Calculated properties

wolframite-type ScTaO4 in P2/c by SevenNet-l3i5+D3(BJ) (machine-learned potential) -> heat of formation -3.24 eV atom⁻¹
V₅B₂Si in I4/mcm by DFT (PBEsol) -> V/N 11.0 Å³ per atom [measured: volume 11.38 Å³/atom (diffraction)]
scheelite CaWO₄, pressure: 6 GPa by HSEsol -> theoretical smallest direct gap 5.626 eV
Mg₂Zn₃O₅ in I-4m2, uniaxial strain ∥ [001]: -1.5% by DFT (PBEsol) -> mean transverse strain ε_trans 0.639 %
Mg₄ZrSnO₈ in F-43m by DFT (PBEsol) -> effective mass of electrons 0.32 m₀
LiMg₂Ag in Fm-3m, uniaxial strain ∥ [111]: +0.75% by PW91 -> V/N 18.7 Å³ per atom
Mg₂TiSiO₆ in R3 by DFT (PBE) -> lowest zone-center optical phonon frequency (negative if imaginary) 230.5 1/cm, average high-frequency dielectric constant 4.053, zero-frequency electronic refractive index (directional average) 2.013, Δn (ne − no) -0.197
HfPtSeSTe₂, 2D slab, using the HfZrSeSTe₂ cell parameters by DFT (PBEsol) -> nearest-neighbor distance averaged over all atoms 2.576 Å, geometric thickness (center to center of the outermost atoms) 3.588 Å, Pt-site bond length averaged over the 6 nearest neighbours 2.565 Å
Co₂HfSi₂ in I4/mmm, uniaxial strain ∥ [001]: +1.6% by DFT (PBEsol) -> DOS near EF (about ±0.2 eV) 0.473 states/eV per atom, strain energy per atom 2.716 meV/atom, σ (uniaxial, tension positive) 4.441 GPa
Zn3SSe2 in P3m1 by DFT (PBEsol) -> lowest zone-center optical phonon frequency (negative if imaginary) 48.28 1/cm, average high-frequency dielectric constant 6.978, zero-frequency electronic refractive index (directional average) 2.642
Sc2Ti2O7 in C2/m, +0.75% biaxial strain in the (010) plane by DFT (r2SCAN) -> strain energy per atom 0.866 meV/atom, average of the two in-plane principal stresses (tension taken as positive) 1.667 GPa
NaH₄N₃C₃O₄ in P-1, uniaxial strain ∥ [001]: +2% by PBE+D3(BJ) -> lattice parameter a 3.580 Å, lattice parameter b 9.031 Å, unit cell dimension c 9.351 Å, mass per unit volume 1.885 g/cm^3, nearest-neighbor distance averaged over all atoms 1.225 Å, shortest O–neighbor distance in the first coordination shell 0.988 Å [measured: NaH4N3C3O4 (P-1): a = 3.597, b = 9.126, c = 9.234 Å (on the paper's own axes)]
YLuAl2O6 in P-3m1, at 5 GPa by DFT (PBEsol) -> V/N 11.1 Å³ per atom
Sr₂HfSnO₆ in Fm-3m, pressure: 6 GPa by optB88-vdW -> harmonic average of the effective mass of holes over crystal directions 1.194 m₀
KLiHI in P4mm by PBE+D3(BJ) -> V/N 26.2 Å³ per atom
BiSbO4 in I41/a by DFT (PBE) -> harmonic average of the effective mass of holes over crystal directions 1.462 m₀